DFT results

With r²SCAN, we obtain for the Cd_Mg defect in tetragonal Mg2HfPd9 (#123) (1 in every 4 substituted) a substitution energy of 0.72 eV.
Calculations on tetragonal Ir (#139) with r2SCAN+SOC yield a density of states within about 0.4 eV of the Fermi level of 0.916 states/eV per atom.
Calculations on trigonal Pt3Pd2Zn4 (#164) with GGA-PBEsol yield a lowest optical phonon at the zone centre (negative if imaginary) of 64.10 cm⁻¹.
With PET-OMat-S (machine-learned potential), we obtain for monoclinic LaY3Si4 (#8) a shear modulus (Hill average) of 55.53 GPa, a Young's modulus (Hill average) of 135.1 GPa, a Poisson's ratio (Hill average) of 0.217, a longitudinal speed of sound in a polycrystal of 5.694 km/s, a transverse speed of sound in a polycrystal of 3.425 km/s and an elastic Debye temperature of 398.2 K.
Calculations on tetragonal La2Cu2Ga(101) (#127) (7.0 Å thin film) with r²SCAN yield a mean distance to the nearest neighbour of 2.648 Å, a distance between the film's outermost nuclei of 6.117 Å and a shortest distance between two atoms of 2.432 Å.
With GGA-PBEsol, we obtain for hexagonal V2ZnN(10-10) (#194) (7.4 Å thin film) a surface energy of 2.71 J/m2.
With r2SCAN+rVV10, we obtain for a neutral O interstitial in Rb2Sc2Bi2Se (I4/mmm) (35-atom cell) a density of states within about 0.4 eV of the Fermi level of 0.181 states/eV per atom.
Calculations on the (10-10) surface of Ba2PdSn6 (P-3m1) (11.9 Å film) with HSE (remark: doubtful) yield a density of states within about 0.2 eV of the Fermi level of 0.257 states/eV per atom.
Calculations on a (110) slab of EuIn4 (≈9 Å thick, In → Sn substitution at the outermost In sites) with GGA-PBEsol (remark: doubtful) yield a density of states within about 0.2 eV of the Fermi level of 0.742 states/eV per atom.
Calculations on Te substituting for S (next to 1 Ca and 3 Mo) in CaMo6S8 (R-3) (1 in 16) with SG4 (remark: doubtful: it includes the strain energy of another functional's geometry) yield a substitution energy of 1.72 eV.
With r²SCAN, we obtain for tetragonal Y5SnSe4(100) (#87) (9.2 Å thin film) a surface energy of 0.79 J/m2.
With optB88-vdW, we obtain for the neutral Mo_Se defect (site 2 of 3) in orthorhombic WMoSSe3 (#25) (48-site supercell) a net spin moment of the cell of 2.002 μB and a largest spin moment on one atom of 1.690 μB.
With HSE, we obtain for RbCO (Fmmm) a density of 3.309 g/cm³, a mean distance to the nearest neighbour of 1.777 Å and a mean distance from Rb to its 9 nearest neighbours of 3.041 Å.
With HSE, we obtain for tetragonal Nb2VAu(110) (#123) (9.1 Å thin film) a work function of 4.27 eV.
Calculations on the I_Te defect (site 6 of 7) in trigonal Mo3VSeTe7 (#156) (1 in every 21 substituted) with rVV10 yield a calculated gap between filled and empty levels of 0.000 eV.
With SevenNet-l3i5+D3(BJ) (machine-learned potential), we obtain for a free-standing 2D crystal of monoclinic SnPtO4 (#12) (3L) a cleavage energy of 0.43 J/m2.
With GGA-PBEsol, we obtain for the Nb_Ta defect (next to 5 Ru and 3 Ta) in trigonal Ta2Ru (#164) (1 in every 24 substituted) a substitution energy of 0.16 eV.
Calculations on monoclinic H4MnO2Cl2 (#12) with r²SCAN (remark: not the ground state) yield a lattice constant a of 7.349 Å, a lattice constant b of 8.650 Å and a lattice constant c of 3.685 Å. Experiment gives H4MnO2Cl2 (C2/m) a = 7.406, b = 8.803, c = 3.688 Å (298 K, X-ray powder diffraction, on the paper's own axes).
Calculations on a neutral H interstitial in Sr3Ca2Al5Sn (P-6m2) (33-atom cell) with r²SCAN yield a density of states within about 0.4 eV of the Fermi level of 0.409 states/eV per atom.
With HSE03, we obtain for Ag3ZnAl6 (P-3m1) a density of states within about 0.2 eV of the Fermi level of 0.244 states/eV per atom.
With GGA-PBEsol, we obtain for orthorhombic Pb3CdS4(100) (#44) (4.1 Å thin film) an ionization energy of 4.98 eV.
Calculations on the (11-20) surface of alpha-Ga2O3 (R-3c) (7.5 Å film) with r2SCAN+rVV10 yield a calculated band gap of 2.23 eV. In the lab, bulk Ga2O3 (α, corundum, R-3c) shows a band gap of 5.1 eV.
With r²SCAN, we obtain for the neutral Ar_i defect in rhombohedral FrRb2Ag3Sb2 (#166) (relative to the pure elements, supercell of 32 atoms) a formation energy of 2.00 eV.
Calculations on tetragonal La2Cu3ZnSn4 (#115) with GGA-PBEsol yield a calculated band gap of 0.00 eV.
Calculations on Y3Te2S2 (C2/m) with PET-OMat-S (machine-learned potential) yield a shear modulus (Hill average) of 27.12 GPa, a Young's modulus (Hill average) of 68.80 GPa, a Poisson's ratio (Hill average) of 0.269, a longitudinal speed of sound in a polycrystal of 4.156 km/s, a transverse speed of sound in a polycrystal of 2.338 km/s and an elastic Debye temperature of 255.0 K.
With r²SCAN, we obtain for Sc substituting for Hf in HfPdSn (P63mc) (1 in 12) a substitution energy of -0.82 eV.
Calculations on orthorhombic PbClBr(110) (#62) (3.9 Å thin film) with HSE yield a calculated band gap of 4.16 eV.
Calculations on a neutral As vacancy in Y4BiAsTe2 (P2/m) (32-atom cell, from the pure elements) with GGA-PBEsol yield a formation energy of 4.19 eV.
Calculations on a neutral Al vacancy in Sr2RuAlO6 (Fm-3m) (40-atom cell) with r²SCAN (remark: not the ground state; doubtful) yield a mean outward shift of the defect site's first shell of neighbours of 0.107 Å and a largest shift of a host atom of 0.107 Å.
With HSE, we obtain for the (010) surface of Cr3C (Pnma) (9.9 Å film) (remark: doubtful: it includes the strain energy of another functional's geometry) a surface energy of 3.72 J/m2.
Calculations on rhombohedral MgRh2Bi4(10-11) (#166) (3.9 Å thin film) with r²SCAN yield a density of states within about 0.2 eV of the Fermi level of 0.799 states/eV per atom.
Calculations on Ga substituting for As in ZrPt5As (P4/mmm) (1 in 4) with HSE yield a density of states within about 0.4 eV of the Fermi level of 0.270 states/eV per atom.